First-principles data

| Formula | Symmetry | Case | Method | Volume [Å³ per atom] | measured |
|---|---|---|---|---|---|
| CaCoNi3O8 | R-3m, rhombohedral | - | r²SCAN | 11.4 | - |
| Sb6SeTe8 | P3m1 | - | r²SCAN+rVV10 | 32.2 | - |
| Sc8Te3Se9 | C2 | - | MACE-MPA-0 (machine-learned potential) | 26.0 | - |
| NaF5 | I4_1/amd, tetragonal | - | revTPSS | 13.4 | - |
| Hf4C3O | Cmmm, orthorhombic | - | MACE-MPA-0 (machine-learned potential) | 12.3 | - |
| TiNbMo14 | Cmmm, orthorhombic | uniaxially strained by +3% along [001] | PET-MAD-S 1.6 (machine-learned potential) | 16.1 | - |
| InGaMgO4 | R3m | - | GGA-PBEsol | 11.7 | - |
| Hg3ZnTe4 | Amm2, orthorhombic | - | HSE | 33.6 | - |
| La3Y2AlO9 | P3m1 | - | GGA-PBEsol | 13.9 | - |
| Sn3Sc2Se6 | P-31m, trigonal | - | MACE-MPA-0 (machine-learned potential) | 27.7 | - |
| Ba3PbO4 | Amm2, orthorhombic | - | WC | 20.3 | - |
| Ti6InGaN2 | P4/mmm, tetragonal | - | GGA-PBEsol | 13.9 | - |
| Hf4CdC2As | P-6m2, hexagonal | - | MACE-MPA-0 (machine-learned potential) | 16.8 | - |
| Ca3Ta2O3S4 | P6_3, hexagonal | - | OFR2 | 18.2 | - |
| R-phase BiFeO3 | - | - | HSE | 12.6 | volume 12.47 Å³/atom (295 K, diffraction) |
| Cl | Cmce | +2.25% uniaxial strain along [100] | r²SCAN+D3(BJ) | 26.4 | unstrained Cl (Cmce): volume 29.12 Å³/atom (160 K, diffraction) |
| RuNiCu | Imm2, orthorhombic | pressure: 2.5 GPa | PET-MAD-S 1.6 (machine-learned potential) | 11.7 | - |
| PtHfMoS6 | P3m1, trigonal | - | r²SCAN+rVV10 | 19.7 | - |
| MnFe3Pd3Ni | Pmm2, orthorhombic | - | GGA-PBEsol | 12.8 | - |
| Pt2Au3 | R-3m, rhombohedral | pressure: 4 GPa | EAM (force field) | 17.0 | - |
| CuGaCl3Br | P1 | - | GGA-PBEsol | 26.1 | - |
| Fe5CoNi | Cm, monoclinic | biaxially strained by -1.5% in the (100) plane | PET-OMat-S (machine-learned potential) | 11.4 | - |
| UPd2Si2 | I4/mmm, tetragonal | biaxially strained by +1.2% in the (001) plane | GGA-PBEsol | 16.6 | unstrained UPd2Si2 (I4/mmm): volume 17.67 Å³/atom (diffraction) |
| TiNb2NiCu6 | P4mm, tetragonal | - | r²SCAN | 13.2 | - |
| La4SbAs2Te | P2/m, monoclinic | - | GGA-PBEsol | 30.7 | - |
| RhPt3 | Pm-3m, cubic | biaxially strained by +2.4% in the (001) plane | vdW-DF-cx | 15.0 | - |
| WFe3 | P4/mmm, tetragonal | - | r²SCAN | 12.6 | - |
| Mn6Fe3Co2Ni | Cm, monoclinic | biaxially strained by +0.5% in the (001) plane | PET-OMAD-S (machine-learned potential) | 10.1 | - |
| FeCo8 | I4/mmm | -2% uniaxial strain along [110] | SevenNet-l3i5 (machine-learned potential) | 11.0 | - |
| Be2SnGeAs4 | I-4, tetragonal | - | GGA-PBEsol | 20.8 | - |
| stannite Cu2HgGeS4 | I-42m | -2% biaxial strain in the (100) plane | HSE | 19.9 | unstrained Cu2HgGeS4 (I-42m): volume 19.84 Å³/atom (diffraction) |
| BiI | F-43m, cubic | - | r²SCAN+D3(BJ) | 51.7 | BiI (C2/m): volume 39.31 Å³/atom (diffraction) |